First-principles data

Crystal, Space group, Case, measured, Method, Remark, Work function [eV]
rhombohedral NbSe2 (niobium diselenide), "R-3m, rhombohedral", "ultrathin sheet, thickness 1 layer", NbSe2 (P63/mmc): work function 5.9 eV, LDA, -, 5.2
rhombohedral LiAg(10-10), "R-3m, rhombohedral", 4.2-Å-thick slab, -, PBE, -, 3.6
WC-type niobium mononitride(11-20), -, 8.9-Å-thick slab, NbN (phase not stated): work function 3.92 eV, revPBE, -, 3.5
Zr2Ir, I4/mcm, "(101) surface, 8.5 Å film", -, PBEsol, -, 3.8
orthorhombic PtPdGeSi(010), "Pmc21, orthorhombic", 12.3-Å-thick slab, -, PBE, -, 4.7
orthorhombic WMo2Si6(001), "C222, orthorhombic", 19.7-Å-thick slab, -, SCAN, -, 4.2
tetragonal MnFeO2(001), "I41/amd, tetragonal", 8.9-Å-thick slab, -, LDA, -, 3.8
orthorhombic Si5C(100), "Imm2, orthorhombic", 5.3-Å-thick slab, -, PBE, -, 5.1
orthorhombic TaNbN2(100), "Imm2, orthorhombic", 5.9-Å-thick slab, -, PBE, -, 4.2
hexagonal VMoN2(11-20), "P63/mmc, hexagonal", 6.9-Å-thick slab, -, LDA, -, 4.2
rhombohedral Ti2CN(11-20), "R-3m, rhombohedral", 4.5-Å-thick slab, -, PBE, -, 3.9
monoclinic HfSnSe2Te2, "Pm, monoclinic", "ultrathin sheet, thickness 1 layer", -, optB88-vdW, doubtful, 5.3